DFT results

Compound, Symmetry, System, Theory, Remark, Result, measured
AgGaTe2, I-42d, -, DFT (PBEsol), without LO-TO splitting, maximum zone-center phonon frequency (no LO-TO splitting) 201 cm^-1, -
breithauptite (NiSb), P63/mmc, -, DFT (PBE), -, electronic density of states near the Fermi level (within about 0.2 eV) 0.542 states/eV per atom; mean Fermi speed 5.938 10⁵ m/s, -
zinc-blende SZn, -, -, PET-MAD-S 1.6 (machine-learned potential), -, Tr(κL)/3 at 300 K 46.06 W m-1 K-1; average κL at 300 K (isotopically pure) 53.53 W m-1 K-1, "thermal conductivity 26.6 W/(m K) (cubic, single crystal, 298 K)"
AsCHfTi, P4/mmm, -, DFT-LDA, -, average volume per atom 15 Å^3/atom, -
In2Zn, Fm-3m, -, r2SCAN meta-GGA, -, elastic modulus C44 14.33 GPa; direction-averaged Drude plasma frequency 8.604 eV; orientation-averaged ρλ product 9.372 10⁻¹⁶ Ω m²; Poisson's ratio (Voigt–Reuss–Hill average) 0.362; polycrystalline longitudinal sound velocity 3.165 km/s; shear sound speed (polycrystalline) 1.471 km/s, -
Mo, Im-3m, +4.5% shear strain between [110] and [001], DFT (PBEsol), -, average nearest-neighbor distance 2.652 Å; minimum first-shell coordination distance d_min of Mo 2.652 Å; longest Mo–X distance (X = first-shell neighbor) 2.767 Å, -
ordered Hf0.5Ti0.5C, P4/nmm, -, DFT (PBEsol), without LO-TO splitting, maximum zone-center phonon frequency (no LO-TO splitting) 690 cm^-1, -
wurtzite AlN, P63mc, -1.2% uniaxial strain along [1-100], DFT (PBEsol), -, average volume per atom 10 Å^3/atom, unstrained AlN (P63mc): volume 10.43 Å³/atom (diffraction)
brucite H2MgO2, P-3m1, at 1.5 GPa, r²SCAN+D4, -, average volume per atom 8 Å^3/atom, H2MgO2 (P-3m1) at ambient pressure: volume 8.20 Å³/atom (diffraction)
α-B2Mo, -, -, PET-MAD-S 1.6 (machine-learned potential), -, bulk modulus 219 GPa, "bulk modulus 317 GPa (powder, synchrotron XRD in a diamond anvil cell to 32.1 GPa)"
Li2O, Fm-3m, -2% biaxial strain in the (001) plane, DFT-LDA, -, computed lowest direct band-gap energy E_dir 6.102 eV, -
rock-salt BaSe, Fm-3m, at 2 GPa, MS2, -, computed lowest direct band-gap energy E_dir 2.395 eV, "BaSe (NaCl type, Fm-3m) at ambient pressure: smallest direct gap 3.66 eV (single crystal, 2 K, direct gap at X point)"
C, Fd-3m, at 8 GPa, DFT (PBEsol), without LO-TO splitting, maximum zone-center phonon frequency (no LO-TO splitting) 1328 cm^-1, "C (diamond, Fd-3m) at ambient pressure: highest zone-centre phonon 1332 cm⁻¹ (single crystal, T2g, Raman)"
NaCl-type SSr, -, -, DFT (PBEsol), -, computed bandgap 2.3 eV, band gap 4.1 eV
CLi, Immm, +1.6% biaxial strain in the (001) plane, DFT-LDA, -, average volume per atom 11 Å^3/atom, unstrained CLi (Immm): volume 11.99 Å³/atom (diffraction)
BeO4W, F-43m, -, PET-OMat-S+D3(BJ) (machine-learned potential), -, bulk modulus 84 GPa, -
AsCNb2 MAX phase, P63/mmc, -, BLYP, -, average volume per atom 15 Å^3/atom, -
AlBN2, P-4m2, -, DFT (PBEsol), -, Tr(κL)/3 at 300 K 117.4 W m-1 K-1; lattice contribution to the thermal conductivity normal to the c axis at 300 K 124.4 W m-1 K-1; lattice thermal conductivity in the c direction at 300 K 103.5 W m-1 K-1; average κL at 300 K (isotopically pure) 120.4 W m-1 K-1, -
rock-salt NbC, Fm-3m, at 6 GPa, DFT (PBEsol), without LO-TO splitting, maximum zone-center phonon frequency (no LO-TO splitting) 562 cm^-1, "NbC (Fm-3m) at ambient pressure: zone-centre TO phonon 17 THz, or 567 cm⁻¹ (zone-centre optical mode, TO and LO not distinguished)"
AlB2-type B2Ti, -, -, PET-OMAD-S (machine-learned potential), -, elastic modulus C44 238.8 GPa; Poisson's ratio (Voigt–Reuss–Hill average) 0.118; polycrystalline longitudinal sound velocity 11.17 km/s; shear sound speed (polycrystalline) 7.354 km/s; Debye temperature from elastic wave velocities 1180 K, "C44 260 GPa (single crystal, dynamic resonance), Poisson's ratio 0.11 (AlB2 type), longitudinal speed of sound 11.3 km/s (ceramic, elastic shock wave velocity), transverse speed of sound 7000 m/s (ceramic), Debye temperature 807 K (calorimetric, low temperature, acoustic modes only convention, low-temperature heat capacity)"
body-centered cubic Na, -, +1% biaxial strain in the (110) plane, r2SCAN meta-GGA, -, resistivity ρ at 300 K 3 μΩ·cm, "unstrained Na (bcc, Im-3m): resistivity 4.2 μΩ cm (273 K)"
C2HfSi, P3m1, "+1.6% biaxial strain in the (0001) plane, other dimensions held", DFT (PBEsol), -, me* 0.34 mₑ, -
rock-salt AsSn, Fm-3m, at 1.5 GPa, optB88-vdW, -, average volume per atom 25 Å^3/atom, -
zinc-blende ZnSe, F-43m, -1% biaxial strain in the (111) plane, GW (G0W0@PBE), -, computed bandgap 2.4 eV, unstrained ZnSe (F-43m): band gap 2.8 eV (0 K)